Compound  Symmetry  measured  Theory  Remark  Mean atomic volume [Å^3/atom]
Co3Ga4  R-3m  -  PET-OMat-S (machine-learned potential)  -  13.2
InSbSe2  R-3m, rhombohedral  -  DFT (r2SCAN)  -  27.2
Ta2MoCN2  Pm, monoclinic  -  vdW-DF  -  11.8
Sr2TeSeV4O16  C2/m, monoclinic  -  SCAN+rVV10  doubtful: the cell may not be fully relaxed  14.8
Ta3Cu2AuZn6  Cmmm, orthorhombic  -  r²SCAN+rVV10  -  14.5
AcCuOSe  P4/nmm, tetragonal  -  DFT-PBEsol  -  18.7
Ag3Ga2AlSe6  I-4, tetragonal  -  PET-OMat-S+D3(BJ) (machine-learned potential)  -  24.5
Zr4HF3  I-42m  -  DFT-PBEsol  -  15.0
Mg2Cd2ZnS5  Imm2, orthorhombic  -  MACE-MPA-0+D3(BJ) (machine-learned potential)  -  22.9
PtAg  P4/nmm  -  DFT (r2SCAN)  -  16.1
LaIrSbO  P4/nmm, tetragonal  -  DFT-PBEsol  -  19.4
Cu2HgSnS2Se2  P1, triclinic  -  PET-OMAD-S (machine-learned potential)  -  22.3
Al5PSb2As2  Cm, monoclinic  -  DFT-PBEsol  -  24.7
AuSO4 (gold(II) sulfate)  I-4, tetragonal  AuSO4 (Pbca): volume = 14.71 Å³/atom (diffraction)  DFT-PBEsol  -  13.5
YNb2B6  P6/mmm, hexagonal  -  PET-OMat-S (machine-learned potential)  -  10.1
Sr8ZnAg  Cmmm  -  PET-OMat-S (machine-learned potential)  -  44.5
Sc2Ir6B  Fm-3m, cubic  -  PET-OMat-S (machine-learned potential)  -  14.6
Ba4Sc2TaSnO12  I4/mmm, tetragonal  -  DFT (r2SCAN)  -  14.2
Nb4Rh4As3P  Pm  -  DFT (r2SCAN)  -  15.1
TiWRu3CoNi2  P-4m2  -  PET-OMat-S (machine-learned potential)  -  13.1
Hf2CoSb  P21/m  -  r²SCAN+rVV10  -  19.0
Mg2Co3Ga  P6_3/mmc, hexagonal  -  DFT-PBEsol  -  13.4
fcc iridium  -  volume = 14.15 Å³/atom (diffraction)  PET-MAD-S 1.6 (machine-learned potential)  -  14.3
MgGeSbAs  I212121  -  hybrid DFT (HSE06)  -  27.8
Cs2KRbMg2Cd2Sb4  Fmm2, orthorhombic  -  DFT (r2SCAN)  -  35.5
Sc2CoRuC4  P-4m2, tetragonal  -  r²SCAN+rVV10  -  10.8
Rb4Hg2O  C2/m, monoclinic  -  DFT (r2SCAN)  -  38.9
In2Al2NP3  Cm, monoclinic  -  DFT-PBEsol  -  20.3
TaSn2  P6_422, hexagonal  TaSn2 (Fddd): volume = 22.04 Å³/atom (diffraction)  DFT (r2SCAN)  -  20.6
BeZnS2  Pmn2_1, orthorhombic  -  DFT-PBEsol  -  16.6
KAgC2  P42/mmc  -  SevenNet-0 (machine-learned potential)  -  25.6
Sn6PbGeSi4  C222, orthorhombic  -  PET-OMat-S (machine-learned potential)  -  30.1